| Crystal | Symmetry | Case | expt. | Theory | Result |
|---|---|---|---|---|---|
| CaF2-type platinum dialuminide | - | -3.6% [001] uniaxial strain, lateral dimensions fixed | - | LDA | density of states within about 0.2 eV of the Fermi level 0.382 states/eV per atom; mean Fermi velocity 9.987 10⁵ m/s; energy relative to the unstrained cell 14.00 meV/atom; uniaxial stress, positive in tension -7.631 GPa |
| Sc2HfN | No. 71 | - | - | r²SCAN+D3(BJ) | density of states within about 0.2 eV of the Fermi level 0.740 states/eV per atom; mean Fermi velocity 2.846 10⁵ m/s |
| manganese diantimonide | No. 140 | - | MnSb2 (Pnnm): ordered moment 2.7 μB (for Mn, 4 K, powder neutron diffraction) | r²SCAN+rVV10 | density of states within about 0.2 eV of the Fermi level 0.486 states/eV per atom; largest spin moment on one atom 3.739 μB |
| nickel monoaluminide | No. 194 | - | - | r2SCAN | density of states within about 0.2 eV of the Fermi level 0.336 states/eV per atom; mean Fermi velocity 7.668 10⁵ m/s |
| Pb2CdSnTe4 | P4mm | - | - | optB88-vdW | density of states within about 0.2 eV of the Fermi level 0.132 states/eV per atom |
| WGe2 | I4/mmm | - | - | LDA | density of states within about 0.2 eV of the Fermi level 0.281 states/eV per atom; mean Fermi velocity 4.645 10⁵ m/s |
| Hf4Fe | No. 87 | pressurized to 6 GPa | - | AM05 | density of states within about 0.2 eV of the Fermi level 1.064 states/eV per atom; spin polarisation near the Fermi level 2.60 %; largest spin moment on one atom 0.213 μB |
| Ta2PtGa3 | No. 166 | cell parameters taken from Ta2PtCu3 | - | HSE06 | density of states within about 0.2 eV of the Fermi level 0.270 states/eV per atom |
| MnIrCoGe | No. 216 | pressurized to 3 GPa | - | r²SCAN-L | density of states within about 0.2 eV of the Fermi level 0.262 states/eV per atom; mean Fermi velocity 5.935 10⁵ m/s; spin polarisation near the Fermi level 95.26 %; largest spin moment on one atom 3.400 μB |
| MoSi | No. 198 | - | - | HSE06 | density of states within about 0.2 eV of the Fermi level 0.495 states/eV per atom |
| Ta3Cr | No. 123 | - | - | PBEsol | density of states within about 0.2 eV of the Fermi level 1.221 states/eV per atom; mean Fermi velocity 4.445 10⁵ m/s |
| RhCu2Al3 | No. 123 | - | - | HSE06 | density of states within about 0.2 eV of the Fermi level 0.282 states/eV per atom |
| ordered Ti3Te0.5Se1.5 | No. 38 | - | - | LDA | density of states within about 0.2 eV of the Fermi level 0.537 states/eV per atom |
| In3AlN3P | No. 156 | - | - | HSE06 | density of states within about 0.2 eV of the Fermi level 0.072 states/eV per atom |
| Ce2Zn2Al4SiGe | Amm2 | - | - | PBEsol | density of states within about 0.2 eV of the Fermi level 1.555 states/eV per atom; spin polarisation near the Fermi level 45.36 %; largest spin moment on one atom 0.380 μB |
| TiIrRhPt | No. 47 | uniaxially strained by -3% along [100] | - | WC+SOC | density of states within about 0.2 eV of the Fermi level 0.499 states/eV per atom; mean Fermi velocity 5.148 10⁵ m/s |
| hexagonal molybdenum monophosphide | - | strained +1.5% in shear between [0001] and [11-20] | - | HSE06 | density of states within about 0.2 eV of the Fermi level 0.288 states/eV per atom; mean Fermi velocity 7.879 10⁵ m/s; energy relative to the unstrained cell 1.895 meV/atom; shear stress 2.877 GPa |
| BaPtAl6 | P4/mmm | - | - | HSE06 | density of states within about 0.2 eV of the Fermi level 0.279 states/eV per atom |
| Ti2NbSi3 | P-6m2 | - | - | vdW-DF3-opt1 | density of states within about 0.2 eV of the Fermi level 0.536 states/eV per atom |
| In2Ga2N3As | No. 25 | cell parameters taken from In2Al2N3As | - | LAK | density of states within about 0.2 eV of the Fermi level 0.085 states/eV per atom |
| Cu2Ga2Ge | No. 164 | cell parameters taken from Rh2Ga2Ge | - | LDA | density of states within about 0.2 eV of the Fermi level 0.340 states/eV per atom |
| SrCu2Si | No. 194 | - | - | r2SCAN | density of states within about 0.2 eV of the Fermi level 0.326 states/eV per atom |
| TiVW2N2 | No. 44 | - | - | vdW-DF | density of states within about 0.2 eV of the Fermi level 0.498 states/eV per atom |
| NbNi4 | I4/m | - | - | r2SCAN | density of states within about 0.2 eV of the Fermi level 1.139 states/eV per atom |